## ThSnPo (I4/mmm)
DFT (r2SCAN) results
average volume per atom: 31.3 A^3/atom

## Mg2SnGeP4 (I-4)
r2SCAN+rVV10 results
CB to CB+1 separation ΔE at the CBM k-point: 0.22 eV
minimum splitting between the top two valence bands near the VBM: 0.06 eV
minimum eigenvalue of the hole effective-mass tensor: 0.51 m₀
maximum eigenvalue of the hole effective-mass tensor: 0.67 m₀
energy separation between the VBM and the opposite-spin valence band edge: 0.00 eV
energy separation between the highest and second-highest valence bands at the VBM k-point: 0.12 eV

## Sc5GeTe5 (C2/m)
r2SCAN+rVV10 results
mass density: 5.39 g/cm3
decomposition energy ΔEd (compound minus competing phases): 17 meV/atom
atomisation energy per atom: 4.78 eV atom⁻¹
electronic density of states at the Fermi level N(EF): 0.27 per eV per atom

## YAlN2 (Pmc21)
DD-RSH-CAM results
theoretical electronic band gap from the dielectric-dependent range-separated hybrid DD-RSH-CAM: 3.09 eV

## InSbTe3 (R3m)
hybrid DFT (HSE06) results
theoretical Eg: 0.30 eV

## Pt4Ag (I4/m), (121) slab
DFT (r2SCAN) results
work function Φ: 5.46 eV

## Sr3TiO5 (I4/mcm)
DFT (r2SCAN) results
mass density: 4.77 g/cm3
decomposition energy ΔEd (compound minus competing phases): 64 meV/atom
atomisation energy per atom: 5.90 eV atom⁻¹

## Cu2HgGeTeSe3 (Cm)
hybrid DFT (HSE06) results
theoretical minimum direct band gap: 0.46 eV
theoretical E_gap with SO coupling: 0.34 eV

## Ta5Se2 (I4/mmm)
vdW-DF3-opt2 results
theoretical Eg: 0.00 eV

## ScCrGe2 (Pbam)
DFT (r2SCAN) results
mass density: 6.02 g/cm3
decomposition energy ΔEd (compound minus competing phases): -26 meV/atom
atomisation energy per atom: 4.33 eV atom⁻¹
electronic density of states at the Fermi level N(EF): 0.37 per eV per atom

## BaIn2 (Imma), (100) slab, slab: large
DFT (r2SCAN) results
r²SCAN adsorption energy of O: -1.36 eV

## KZn(HPO4)(H2PO4)·H2O (P-1)
hybrid DFT (HSE06) results
theoretical minimum direct band gap: 6.58 eV

## PbMg7Cd4Zn4S16 (I-4), treated as non-magnetic
r2SCANh results
E_f: -1.20 eV atom⁻¹

## InRuO4 (P2_1/c), (11-1) slab
DFT (r2SCAN) results
r2SCAN energy change on adsorption of H2 without dissociation: -0.14 eV

## Ta2Ni3S8 (Pbam)
r2SCAN+rVV10 results
minimum site-exchange energy of two unlike atoms: 2.53 eV

## CsFe2S3 (Cmcm)
DFT (r2SCAN) results
E_f: -0.96 eV atom⁻¹

## Ag8Se (I4/mmm), (101) slab
DFT (r2SCAN) results
work function Φ: 4.79 eV

## Os2Pt (Cmcm), (010) surface
DFT (r2SCAN) results
r²SCAN adsorption energy of H: -0.42 eV
r²SCAN adsorption energy of S: -2.16 eV
E_ads(H) − E_ads(S) (r2SCAN): 1.73 eV

## ScInSe2 (R-3m)
r2SCAN+rVV10 results
minimum site-exchange energy of two unlike atoms: 2.33 eV

## Nd2FeCo17Si8 (Fmmm)
DFT (r2SCAN) results
remark: 4f levels left out
theoretical Eg: 0.00 eV

## Li2Ba4Cd3P6 (Cmcm)
DFT (r2SCAN) results
bulk modulus: 49 GPa

## rock-salt ScSe (Fm-3m)
DFT (r2SCAN) results
bulk modulus: 88 GPa

## Ag2GeTeS2 (Cc)
hybrid DFT (HSE06) results
theoretical minimum direct band gap: 1.43 eV

## LaFeO3 perovskite (Pnma)
DFT (r2SCAN) results
bulk modulus: 175 GPa
measured: bulk modulus = 172 GPa (high-pressure diffraction)

## LaFeSi (P4/nmm)
DFT (r2SCAN) results
average volume per atom: 20.6 A^3/atom

## Li3Al2CrO6 (C2/m)
DFT (r2SCAN) results
mass density: 3.73 g/cm3
decomposition energy ΔEd (compound minus competing phases): 8 meV/atom
atomisation energy per atom: 5.48 eV atom⁻¹

## V2Os3Al (P-3m1), neutral Al vacancy, Al-rich
DFT (r2SCAN) results
formation energy: 2.54 eV

## CeCoAl4 (Pmma)
DFT (PBEsol) results
maximum atomic magnetic moment μ_max: 0.63 μB
saturation magnetization: 0.10 T
abs(P(EF)): 68 %
ferromagnetic stabilization energy relative to the lowest competing magnetic order: 4 meV per magnetic atom

## monoclinic SiAs (C2/m)
DFT (r2SCAN) results
E_f: -0.12 eV atom⁻¹

## Er3Pd2CuIn3 (P-62m)
DFT (r2SCAN) results
remark: 4f levels left out
theoretical Eg: 0.00 eV

## Ru15InB24 (P3m1)
DFT (r2SCAN) results
E_f: -0.23 eV atom⁻¹

## SrLaNiRuO6 (Pc)
DFT (r2SCAN) results
maximum atomic magnetic moment μ_max: 1.62 μB
saturation magnetization: 0.00 T
ferromagnetic stabilization energy relative to the lowest competing magnetic order: -22 meV per magnetic atom